* α-tin (Fd-3m), +0.75% biaxial strain in the (001) plane: GFN1-xTB (tight binding) (remark: without LO-TO splitting) top optical phonon 213 cm⁻¹ [measured: Sn (diamond cubic (alpha-Sn), Fd-3m): highest zone-centre phonon = 198 cm⁻¹ (film, 300 K, Raman spectroscopy)]
* rock-salt CsCl (Fm-3m): r2SCAN (remark: without LO-TO splitting) top optical phonon 102 cm⁻¹ [measured: CsCl (Pm-3m): highest zone-centre phonon = 101 cm⁻¹ (film, far-infrared transmission)]
* ZrN (P63/mmc), +1% uniaxial strain along [0001]: SevenNet-0 (machine-learned potential) (remark: without LO-TO splitting) top optical phonon 370 cm⁻¹
* Nb2SeS (P-6m2): PBEsol (remark: without LO-TO splitting) top optical phonon 350 cm⁻¹
* wurtzite boron nitride, -3% biaxial strain in the (10-10) plane: PBEsol (remark: without LO-TO splitting) top optical phonon 1165 cm⁻¹ [measured: unstrained BN (hexagonal layered (h-BN), P63/mmc): highest zone-centre phonon = 1365 cm⁻¹ (powder, Raman spectroscopy)]
* AlInSb2 (Pmn21), -0.75% biaxial strain in the (100) plane: PBEsol (remark: without LO-TO splitting) top optical phonon 310 cm⁻¹
* LaScO3 (P21/m): MACE-MPA-0 (machine-learned potential) (remark: without LO-TO splitting) top optical phonon 581 cm⁻¹
* beta-MgPd3: r2SCAN (remark: without LO-TO splitting) top optical phonon 253 cm⁻¹
* HgPbSTe (R3m): PBE (remark: without LO-TO splitting) top optical phonon 177 cm⁻¹
* Fe3CoNi8 (Pmmm): MEAM (force field) (remark: without LO-TO splitting) top optical phonon 305 cm⁻¹
* ZrSiC2 (R3m): SevenNet-l3i5 (machine-learned potential) (remark: without LO-TO splitting) top optical phonon 735 cm⁻¹
* TlYO3 (R32), on the lattice of YInO3: r2SCAN (remark: without LO-TO splitting) top optical phonon 610 cm⁻¹
* NaKI2 (R-3m), +1.5% biaxial strain in the (0001) plane: PET-MAD-S 1.6 (machine-learned potential) (remark: without LO-TO splitting) top optical phonon 147 cm⁻¹
* Ge3C (P-4m2): GFN1-xTB (tight binding) (remark: without LO-TO splitting) top optical phonon 489 cm⁻¹
* AsSbSeTe2 (P21/m): LDA (remark: without LO-TO splitting) top optical phonon 201 cm⁻¹
* NbAl5 (P6322), -1.6% uniaxial strain along [0001]: PET-MAD-S 1.6 (machine-learned potential) (remark: without LO-TO splitting) top optical phonon 377 cm⁻¹
* tetragonal hafnium oxide: PET-OMat-S (machine-learned potential) (remark: without LO-TO splitting) top optical phonon 659 cm⁻¹ [measured: HfO2 (P21/c): highest zone-centre phonon = 773 cm⁻¹ (Raman scattering)]
* InGa2As3 (I-4m2), +1.6% biaxial strain in the (001) plane: GFN1-xTB (tight binding) (remark: without LO-TO splitting) top optical phonon 230 cm⁻¹
* Al4P3As (Amm2), -2.4% biaxial strain in the (001) plane: LDA (remark: without LO-TO splitting) top optical phonon 446 cm⁻¹
* orthorhombic ZnSiN2 (Pna21), +1.5% uniaxial strain along [100], other dimensions held: PBEsol (remark: without LO-TO splitting) top optical phonon 911 cm⁻¹
* PdCa4O6 (R-3c): PBE (remark: without LO-TO splitting) top optical phonon 563 cm⁻¹
* CaK2H2I2 (P4/mmm): PBE+D3(BJ) (remark: without LO-TO splitting) top optical phonon 957 cm⁻¹
* GeSi3 (Pmc21): GFN1-xTB (tight binding) (remark: without LO-TO splitting) top optical phonon 436 cm⁻¹ [measured: Si0.75Ge0.25 (diamond-type random alloy, Fd-3m): highest zone-centre phonon = 502 cm⁻¹ (film, 300 K, Raman scattering)]
* CoZrP (F-43m): PET-OMat-S (machine-learned potential) (remark: without LO-TO splitting) top optical phonon 297 cm⁻¹
* GaAlP2 (R3m): PBE (remark: without LO-TO splitting) top optical phonon 426 cm⁻¹
* B2NP (R3m): SevenNet-0 (machine-learned potential) (remark: without LO-TO splitting) top optical phonon 936 cm⁻¹
* AlGa2SbAs2 (I-4m2): PBEsol (remark: without LO-TO splitting) top optical phonon 354 cm⁻¹
* In2Tl (P6/mmm): MACE-MPA-0 (machine-learned potential) (remark: without LO-TO splitting) top optical phonon 86 cm⁻¹
* HgCu7S6Te2 (P3m1): SevenNet-0 (machine-learned potential) (remark: without LO-TO splitting) top optical phonon 330 cm⁻¹
* Ge (germanium) (Cmcm): Tersoff (force field) (remark: without LO-TO splitting) top optical phonon 319 cm⁻¹ [measured: Ge (Fd-3m): highest zone-centre phonon = 301 cm⁻¹ (Raman spectroscopy)]
* In2SbI (P63mc): PET-OMat-S+D3(BJ) (machine-learned potential) (remark: without LO-TO splitting) top optical phonon 176 cm⁻¹
* InBTeF4 (F-43m): PBE (remark: doubtful; without LO-TO splitting) top optical phonon 1005 cm⁻¹